AM05 gives W2AlGaS8 [Cm] ([010]–[100] shear strain: +6.75%) a near-Fermi-level density of states (DOS, window half-width ≈ 0.4 eV) of 0.195 states/eV per atom, an E_strain of 11.77 meV atom⁻¹ and a shearing stress of 3.026 GPa. HISS predicts that YMnRuP2 [I-4m2] has a near-Fermi-level density of states (DOS, window half-width ≈ 0.4 eV) of 0.286 states/eV per atom. DFT-r2SCAN gives BaYZn4 [C2/m] a near-Fermi-level density of states (DOS, window half-width ≈ 0.4 eV) of 0.660 states/eV per atom. DFT-r2SCAN gives Ti2CuPd5 [I4/mmm] a near-Fermi-level density of states (DOS, window half-width ≈ 0.4 eV) of 0.781 states/eV per atom, a spin polarization ratio near the Fermi energy of 57.50 %, a highest phonon frequency at q = 0 for the cell used in the calculation of 246.9 cm⁻¹ and a largest local magnetic moment (spin contribution) of 0.554 μB. DFT-PBEsol predicts that NbCoPd [Imm2] has a near-Fermi-level density of states (DOS, window half-width ≈ 0.4 eV) of 0.910 states/eV per atom and a highest phonon frequency at q = 0 for the cell used in the calculation of 239.3 cm⁻¹. DFT-PBEsol gives HfZr3Mo4N4 [I4mm] a near-Fermi-level density of states (DOS, window half-width ≈ 0.4 eV) of 0.440 states/eV per atom, a Voigt–Reuss–Hill shear modulus of 149.0 GPa, a Young's modulus (Voigt–Reuss–Hill average) of 376.6 GPa, a second-order elastic constant C11 of 522.1 GPa, a second-order elastic constant C12 of 115.8 GPa and a second-order elastic constant C13 of 155.2 GPa. DFT-r2SCAN gives Co3NiV2Si6 [Fmm2] a near-Fermi-level density of states (DOS, window half-width ≈ 0.4 eV) of 0.335 states/eV per atom, a highest phonon frequency at q = 0 for the cell used in the calculation of 434.9 cm⁻¹ and a mixing energy relative to Co2VSi3 and Ni2VSi3 in the P-4m2 structure of -32.99 meV atom⁻¹. rev-vdW-DF2 gives RuTiAl [I4mm] a near-Fermi-level density of states (DOS, window half-width ≈ 0.4 eV) of 0.821 states/eV per atom, a spin polarization ratio near the Fermi energy of 2.52 % and a largest local magnetic moment (spin contribution) of 0.446 μB. DFT (LDA) gives AlB2-type YB2 a near-Fermi-level density of states (DOS, window half-width ≈ 0.4 eV) of 0.352 states/eV per atom. SCAN predicts that Ag3AsO4 [P-43n] (+3% biaxial strain in the (001) plane) has a near-Fermi-level density of states (DOS, window half-width ≈ 0.4 eV) of 0.254 states/eV per atom. DFT (LDA) predicts that paramontroseite VO2 [Pnma] ([001]–[100] shear strain: +5.4%) has a near-Fermi-level density of states (DOS, window half-width ≈ 0.4 eV) of 0.617 states/eV per atom, a spin polarization ratio near the Fermi energy of 63.46 % and a largest local magnetic moment (spin contribution) of 0.984 μB. r²SCAN+SOC predicts that Ti3Al3Si2C4 [P-3m1] has a near-Fermi-level density of states (DOS, window half-width ≈ 0.4 eV) of 0.241 states/eV per atom. vdW-DF3-opt1 predicts that NbSi5C6 [P3m1] has a near-Fermi-level density of states (DOS, window half-width ≈ 0.4 eV) of 0.202 states/eV per atom. DFT-PBEsol predicts that Mg2Au2AlGa [P-4m2] has a near-Fermi-level density of states (DOS, window half-width ≈ 0.4 eV) of 0.377 states/eV per atom, a highest phonon frequency at q = 0 for the cell used in the calculation of 286.6 cm⁻¹ and a mixing energy relative to MgAuGa and MgAuAl in the F-43m structure of -1.582 meV atom⁻¹. DFT (LDA) gives Ta5Bi [Cmmm] a near-Fermi-level density of states (DOS, window half-width ≈ 0.4 eV) of 0.762 states/eV per atom. DFT-r2SCAN predicts that PtPd2Al [Fmmm] has a near-Fermi-level density of states (DOS, window half-width ≈ 0.4 eV) of 0.543 states/eV per atom. r²SCAN+D3(BJ)-ATM gives TaPt2S5Te [Cm] a near-Fermi-level density of states (DOS, window half-width ≈ 0.4 eV) of 0.247 states/eV per atom. DFT-r2SCAN predicts that NbCuZn2 [Cmmm] has a near-Fermi-level density of states (DOS, window half-width ≈ 0.4 eV) of 0.388 states/eV per atom. DFT (LDA) predicts that AlB2-type ScZn2 has a near-Fermi-level density of states (DOS, window half-width ≈ 0.4 eV) of 0.698 states/eV per atom. DFT-r2SCAN predicts that Ta4Nb2MoW5 [I4mm] has a near-Fermi-level density of states (DOS, window half-width ≈ 0.4 eV) of 0.728 states/eV per atom, a highest phonon frequency at q = 0 for the cell used in the calculation of 246.4 cm⁻¹ and a mixing energy relative to Ta2NbMo3 and Ta2NbW3 in the P4/mmm structure of 0.003 meV atom⁻¹. r²SCAN+rVV10 predicts that CrTe2 [Pa-3] has a near-Fermi-level density of states (DOS, window half-width ≈ 0.4 eV) of 0.648 states/eV per atom, a spin polarization ratio near the Fermi energy of 7.10 % and a largest local magnetic moment (spin contribution) of 3.369 μB. rVV10 gives Hf3TiSe5Te3 [P3m1] a near-Fermi-level density of states (DOS, window half-width ≈ 0.4 eV) of 0.328 states/eV per atom. r²SCAN-L predicts that Sr3Cu2O5 [Immm] has a near-Fermi-level density of states (DOS, window half-width ≈ 0.4 eV) of 0.199 states/eV per atom. r²SCAN+SOC gives Hg3Cu [Pm-3m] a near-Fermi-level density of states (DOS, window half-width ≈ 0.4 eV) of 0.344 states/eV per atom. BEEF-vdW predicts that TaNb3Se2 [P4mm] has a near-Fermi-level density of states (DOS, window half-width ≈ 0.4 eV) of 0.612 states/eV per atom and a mixing energy relative to Ta2Se and Nb2Se in the P4/nmm structure of -20.48 meV atom⁻¹. DFT (LDA) predicts that Hf2SSe3 [P-1] (on the lattice of Ti2SSe3) has a near-Fermi-level density of states (DOS, window half-width ≈ 0.4 eV) of 0.167 states/eV per atom. HISS predicts that Co2PtNiSi2 [P-4m2] has a near-Fermi-level density of states (DOS, window half-width ≈ 0.4 eV) of 0.311 states/eV per atom. Experimentally, Ni3Al (Pm-3m) has an ordered moment of 0.075 μB (cubic Cu3Au type (L1_2), for Ni, magnetisation). DFT-PBEsol predicts that γ′-Ni3Al has a near-Fermi-level density of states (DOS, window half-width ≈ 0.4 eV) of 0.955 states/eV per atom, a spin polarization ratio near the Fermi energy of -24.21 % and a largest local magnetic moment (spin contribution) of 0.250 μB. optB88-vdW predicts that Ta3AgAu [I4mm] has a near-Fermi-level density of states (DOS, window half-width ≈ 0.4 eV) of 0.604 states/eV per atom. mTASK gives Co2InB2 [Cmmm] a near-Fermi-level density of states (DOS, window half-width ≈ 0.4 eV) of 0.446 states/eV per atom. rVV10 predicts that Au2P2Se3S [Cm] has a near-Fermi-level density of states (DOS, window half-width ≈ 0.4 eV) of 0.222 states/eV per atom and a highest phonon frequency at q = 0 for the cell used in the calculation of 443.2 cm⁻¹. DFT-r2SCAN gives CdB2C2 [Pnnm] a near-Fermi-level density of states (DOS, window half-width ≈ 0.4 eV) of 0.070 states/eV per atom.